We ran GW (G₀W₀@HSE06) on Ru substituting for Ta in M-yttrium orthotantalate (1 of 4 replaced) and found that its theoretical width of the largest electronic gap close to E_F is 2.980 eV and its theoretical energy gap between occupied and unoccupied states is 2.980 eV. As measured, undoped YTaO4 (C2/c) has a band gap of 5.0 eV (transmittance).

When CuIrGeS4 in Imma is calculated with SOGGA11, the theoretical width of the largest electronic gap close to E_F is 0.607 eV and the theoretical energy gap between occupied and unoccupied states is 0.607 eV.

We ran r2SCAN+rVV10 on Mg substituting for Bi in bismuth oxytelluride (Bi₂O₂Te) in No. 139 (doped with 5.56% magnesium) and found that its theoretical width of the largest electronic gap close to E_F is 0.244 eV and its theoretical energy gap between occupied and unoccupied states is 0.000 eV.

We ran r2SCAN meta-GGA on Sb substituting for P (site 2 of 2) in GaBP₂ in No. 26 (1 of 16 replaced) and found that its theoretical width of the largest electronic gap close to E_F is 0.368 eV and its theoretical energy gap between occupied and unoccupied states is 0.368 eV.

When a neutral Si-site vacancy in a sheet of YSiTe₃ (40 atoms per supercell) is calculated with r2SCAN meta-GGA, the theoretical width of the largest electronic gap close to E_F is 0.778 eV and the theoretical energy gap between occupied and unoccupied states is 0.000 eV.

When a neutral Ga-site vacancy in Sc₅Ga₂N₇ in No. 12 (42 atoms per supercell) is calculated with HSE06 hybrid DFT, the theoretical width of the largest electronic gap close to E_F is 1.989 eV and the theoretical energy gap between occupied and unoccupied states is 0.000 eV.

When sulfuric anhydride (SO₃) in No. 14 is calculated with PBEsol0, the theoretical width of the largest electronic gap close to E_F is 8.230 eV and the theoretical energy gap between occupied and unoccupied states is 8.230 eV.

When Sc substituting for Al in AlN in P42/mnm (1 in 32) is calculated with DFT-LDA, the theoretical width of the largest electronic gap close to E_F is 3.853 eV and the theoretical energy gap between occupied and unoccupied states is 3.853 eV. In experiments on undoped AlN (hexagonal, P63mc), the band gap is 6.0 eV.